Calculated properties

According to r2SCAN+rVV10, Rb2PaNp2Se6 [C2/m] has a hole effective mass along [100] of 13 mₑ.

In the lab, RuSe2 (Pa-3) shows a formation enthalpy of -160 kJ/mol (at 298 K, from decomposition pressures). At the r2SCAN+rVV10 level, the ruthenium selenide RuSe₂ [C2/m] shows a formation enthalpy of -0.40 eV per atom.

At the r2SCAN level, the scandium zirconium selenide ScZrSe₂ [Imm2] shows a closest Sc–Se contact distance of 2.73 Å and a closest Zr–Se contact distance of 2.73 Å.

At the r2SCAN level, Mg₁₂InGa₃ intermetallic [P4/mmm] shows a partial DOS of In 5s states at EF per eV and In atom of 0.063, a partial DOS of In 5p states at EF per eV and In atom of 0.63, a partial DOS of Ga 4s states at EF per eV and Ga atom of 0.054 and a partial DOS of Ga 4p states at EF per eV and Ga atom of 0.67.

At the r2SCAN level, the strontium calcium niobium oxide Sr₂CaNbO₆ [C2/m] shows an average Sr Bader charge of 1.63 e, an average Ca Bader charge of 1.57 e, an average Nb Bader charge of 2.87 e and an average O Bader charge of -1.28 e.

At the r2SCAN level, Y₈CoCu₂ intermetallic [C2/m] shows a cobalt electric field gradient (Vzz) of 2.08 ×10²¹ V/m², an EFG asymmetry (Co) of 0.69, an absolute value of eQV_zz/h at the cobalt nucleus of 21.1 MHz, a highest nuclear quadrupole resonance frequency of cobalt of 4.29 MHz, a copper electric field gradient (Vzz) of -4.09 ×10²¹ V/m² and an EFG asymmetry (Cu) of 0.54.

At the r2SCAN level, Sr₆Al₂Bi intermetallic [Immm] shows a ρλ along the worst axis of 102 ×10⁻¹⁶ Ω m² and a transport spin polarization of 33 %.

At the r2SCAN level, the vanadium nickel boride V₃Ni₂₀B₆ [Fm-3m] shows a closest Ni–B contact distance of 2.04 Å and a closest V–Ni contact distance of 2.36 Å.

According to r2SCAN, Mg3NiPd2In3 [P-62m] has an average Mg Bader charge of 1.57 e, an average Ni Bader charge of -0.89 e, an average Pd Bader charge of -1.62 e and an average In Bader charge of -0.20 e.

According to r2SCAN, LaAu4Ga4 [P42/nmc] has an average La Bader charge of 1.68 e, an average Au Bader charge of -0.89 e and an average Ga Bader charge of 0.47 e.

According to r2SCAN+rVV10, C₂₂H₄F₁₀N₄O₂ [P-1] has a closest C–H contact distance of 1.08 Å, a closest C–N contact distance of 1.30 Å, a closest C–F contact distance of 1.32 Å, a closest C–O contact distance of 1.36 Å and a nearest-neighbour C–C distance of 1.38 Å.

At the r2SCAN+rVV10 level, the rubidium cerium titanium sulfide RbCeTiS₄ [P2₁/m] shows a mh* along b of 37 mₑ.

According to r2SCAN, Nb6IrSb [Pm-3] has a Bader volume averaged over Nb sites of 15.8 Å³, a Bader volume averaged over Ir sites of 23.9 Å³ and a Bader volume averaged over Sb sites of 23.0 Å³.

According to r2SCAN, LaMoO4Cl [C2/m] has an energy above the convex hull of 21 meV atom⁻¹, a cohesive energy Ec of 5.94 eV per atom and a theoretical density of 4.05 g/cm^3.

At the r2SCAN + SOC level, V2RuGa [F-43m] shows a spin magnetization μ₀M of 0.59 T.

According to GW (G0W0 from r2SCAN), Mg₂InPN₄ [Pmn2₁] has a calculated band gap of 3.63 eV.

According to r2SCAN, FePdPtAu intermetallic [P4mm] has an average Fe Bader charge of 0.86 e, an average Pd Bader charge of -0.29 e, an average Pt Bader charge of -0.49 e and an average Au Bader charge of -0.09 e.

According to r2SCAN, the niobium copper silicide Nb₄CuSi [P4/mcc] has a niobium electric field gradient (Vzz) of 5.32 ×10²¹ V/m², an EFG asymmetry (Nb) of 0.38, an absolute value of eQV_zz/h at the niobium nucleus of 41.2 MHz, a highest nuclear quadrupole resonance frequency of niobium of 6.78 MHz, a copper electric field gradient (Vzz) of 0.55 ×10²¹ V/m² and an EFG asymmetry (Cu) of 0.00.

According to r2SCAN, Hf₃Zr₂Ni₂ intermetallic [C2/m] has a ρλ along the worst axis of 25.8 ×10⁻¹⁶ Ω m².

At the r2SCAN level, Sc2PtAg [P4/mmm] shows a bulk modulus K of 112 GPa.

At the r2SCAN level, Zn₈Al intermetallic [I4/mmm] shows a ρλ along the worst axis of 13.5 ×10⁻¹⁶ Ω m².

At the HSE06 level, C20H15FN2O2 [P-1] shows a calculated Eg^dir of 3.68 eV and a calculated SOC-corrected band gap of 3.65 eV.

According to r2SCAN, the potassium tin fluoride K₃SnF₇ [Cm] has a formation enthalpy of -2.94 eV per atom.

According to r2SCAN, the titanium indium carbide Ti₅In₂C₃ [R-3m] has a Ti 3d orbital occupancy per atom of 2.8, a normalized first moment of the occupied Ti 3d projected density of states about EF of -2.44 eV, an In 5s orbital occupancy per atom of 1.2, a normalized first moment of the occupied In 5s projected density of states about EF of -5.44 eV, an In 5p orbital occupancy per atom of 2.3 and a normalized first moment of the occupied In 5p projected density of states about EF of -2.83 eV.

At the r2SCAN level, Pd2AsO4 [P-1] shows a stiffness matrix element C45 of 10.0 GPa, a stiffness matrix element C46 of 1.1 GPa and a stiffness matrix element C56 of 1.7 GPa.

According to r2SCAN, CrRh [C2/m] has a formation enthalpy of -0.12 eV per atom.

At the r2SCAN level, Fe₅Pd₇ intermetallic [C2/m] shows a bulk modulus K of 176 GPa.

According to r2SCAN+U+rVV10, Rb2AgCrCl6 [Fm-3m] has a closest Cr–Cl contact distance of 2.36 Å, a closest Ag–Cl contact distance of 2.65 Å and a closest Rb–Cl contact distance of 3.55 Å.

At the r2SCAN level, Zr5O2 [C2/c] shows an oxygen electric field gradient (Vzz) of 0.78 ×10²¹ V/m², an EFG asymmetry (O) of 0.94, an absolute value of eQV_zz/h at the oxygen nucleus of 0.484 MHz and a highest nuclear quadrupole resonance frequency of oxygen of 0.129 MHz.

According to r2SCAN, TiRh₄Al₅ intermetallic [P4/mmm] has a bulk modulus K of 180 GPa.

At the r2SCAN level, Sc4Pt5 [P63/mcm] shows an ωp of 3.30 eV, a √⟨v_F²⟩ of 3.99 ×10⁵ m/s, an electrical resistivity times electron MFP of 19.4 ×10⁻¹⁶ Ω m², a smallest principal plasma frequency of 3.19 eV, a Drude plasma energy (maximum over directions) of 3.50 eV and a product of bulk resistivity and mean free path (ρ0λ) along the optimal axis of 18.5 ×10⁻¹⁶ Ω m².

According to r2SCAN, CrRu₂Zn intermetallic [P4/mmm] has a CIE L* of 83, an a* value of 4, a CIELAB yellow-blue coordinate b* of -1 and a CIELAB chroma of 4.